At the r²SCAN level, La4Se3O (Pm-3m) shows a volume of 26 Å³/atom.
In the lab, Bi2S3 (Pnma) shows a volume of 25.11 Å³/atom (diffraction). At the rVV10 level, bismuthinite (Bi$_{2}$S$_{3}$) shows a volume of 26 Å³/atom.
According to GGA-PBEsol, BaMgO$_{2}$ (P4/nmm) has a static dielectric constant of 22.
According to r²SCAN, Ti$_{2}$C (P$\bar{3}$m1) (remark: doubtful) has a mean Fermi velocity of 2.681 10⁵ m/s.
At the GGA-PBEsol level, LiHfIrSn (F$\bar{4}$3m) shows a static dielectric constant of 26.
According to MGGAC, MgPb$_{2}$S$_{2}$Se (I4/mmm) has an electron effective mass of 0.32 m_e.
At the r²SCAN level, BeCd$_{2}$O$_{3}$ (Imm2) (remark: without LO-TO splitting) shows a highest zone-center phonon of 762 cm-1.
At the GGA-PBEsol level, InBiTe2 (R3m) shows a formation energy of -0.2 eV/atom.
At the r²SCAN level, NiAu$_{2}$CuSn$_{2}$ (Immm) (pressure: 4 GPa) shows a lattice constant a of 3.900 Å, a lattice constant b of 4.147 Å, a lattice constant c of 12.65 Å, a density of 12.23 g/cm³, a mean distance to the nearest neighbour of 2.654 Å and a shortest distance from Au to its first shell of neighbours of 2.603 Å.
According to r2SCAN+rVV10+SOC, CrB-type YSi has a volume of 22 Å³/atom.
In the lab, BaMoO4 (scheelite, I41/a) shows a bulk modulus of 56 GPa (high-pressure synchrotron powder X-ray diffraction). At the GGA-PBEsol level, BaMoO4 (P21/m) shows a bulk modulus of 40 GPa.
According to v2-sregTM, CsRbNa$_{2}$TiTe$_{4}$ (P2) has a hole mass (harmonic mean over directions) of 0.971 m_e.